Q: What does MACE-MPA-0 (machine-learned potential) give for Ba3Au2Cd2As4 (P-3m1, no. 164)?
A: The bulk modulus is 51 GPa.

Task: estimate the HSE06 result for TaCoRh (C2/m).
Answer: bulk modulus 269 GPa

Q: What does HSE06 give for ScZnGa5 (P4/mmm, no. 123)?
A: The bulk modulus is 67 GPa.

Task: estimate the PET-OMAD-S+D3(BJ) (machine-learned potential) result for Mg2Zn3SeTe4 (R3m, no. 160).
Answer: bulk modulus 49 GPa

Q: What does PET-OMat-S (machine-learned potential) give for ZrNbC2 (R3m, no. 160)?
A: The bulk modulus is 232 GPa.

Q: What does PET-OMat-S (machine-learned potential) give for Au5InSb (P4/mmm, no. 123)?
A: The bulk modulus is 88 GPa.

Q: What does PBEsol give for TiNi4Al5 (P4/mmm, no. 123)?
A: The bulk modulus is 158 GPa.

Task: estimate the HSE06 result for Ta2Nb2CN (P3m1, no. 156).
Answer: bulk modulus 272 GPa

Task: estimate the PBEsol result for LiSrAs (P-6m2, no. 187).
Answer: bulk modulus 41 GPa

Task: estimate the r²SCAN result for Mg3In2Se6 (R3, no. 146).
Answer: bulk modulus 33 GPa

Task: estimate the PET-OMat-S (machine-learned potential) result for Au3Cu2In (P-6m2, no. 187).
Answer: bulk modulus 105 GPa

Q: What does PET-MAD-S 1.6 (machine-learned potential) give for Cd2Mg3S3Se2 (R3m)?
A: The bulk modulus is 54 GPa.

Task: estimate the MACE-MPA-0 (machine-learned potential) result for La2GaSe (R-3m, no. 166).
Answer: bulk modulus 55 GPa

Q: What does HSE06 give for YTiInAl (P4mm, no. 99) (remark: not the ground state)?
A: The bulk modulus is 75 GPa.

Q: What does PBEsol give for iron monosilicide (Pm-3m, no. 221) (at a pressure of 6 GPa)?
A: The bulk modulus is 288 GPa.
As measured, FeSi (Pm-3m) has a bulk modulus of 225 GPa (powder, experimental equation of state to 67 GPa).

Task: estimate the PBEsol result for strontium carbodiimide (C2/m, no. 12).
Answer: bulk modulus 63 GPa

Task: estimate the HSE06 result for TaOs2In (Fm-3m, no. 225).
Answer: bulk modulus 277 GPa

Q: What does PBEsol give for Rb4H4TeSSe2 (Cm, no. 8)?
A: The bulk modulus is 11 GPa.

Task: estimate the HSE06 result for Ti4ZnInP2 (P-6m2, no. 187).
Answer: bulk modulus 110 GPa

Task: estimate the SevenNet-l3i5 (machine-learned potential) result for Mg4ZnO5 (R3m, no. 160).
Answer: bulk modulus 118 GPa

Q: What does MACE-MPA-0 (machine-learned potential) give for Li3VS3Se (R3m, no. 160)?
A: The bulk modulus is 12 GPa.

Q: What does MACE-MPA-0 (machine-learned potential) give for BaCaGe2O6 (Fm-3m, no. 225)?
A: The bulk modulus is 167 GPa.

Q: What does MACE-MPA-0 (machine-learned potential) give for Nb2CuSi2 (Immm, no. 71)?
A: The bulk modulus is 217 GPa.

Q: What does HSE06 give for Ir2B3 (P6_3/mmc, no. 194)?
A: The bulk modulus is 316 GPa.

Q: What does PBEsol give for RbBa2TaO5 (Immm, no. 71)?
A: The bulk modulus is 91 GPa.

Task: estimate the PBEsol result for Mg2ZrTi (P4mm, no. 99).
Answer: bulk modulus 61 GPa

Q: What does PBEsol give for NbV3CN3 (P3m1, no. 156)?
A: The bulk modulus is 332 GPa.

Q: What does PBEsol give for TaCoCuAl (F-43m, no. 216)?
A: The bulk modulus is 204 GPa.

Task: estimate the PET-OMat-S (machine-learned potential) result for MnInAl2 (I4/mmm).
Answer: bulk modulus 97 GPa

Task: estimate the PET-OMAD-S (machine-learned potential) result for IrCd2 (Fm-3m, no. 225).
Answer: bulk modulus 113 GPa

Task: estimate the MACE-MPA-0 (machine-learned potential) result for Ba5Ga (P4/mmm).
Answer: bulk modulus 13 GPa

Q: What does HSE06 give for Sr2Mg2CdAgSn4 (C222, no. 21)?
A: The bulk modulus is 45 GPa.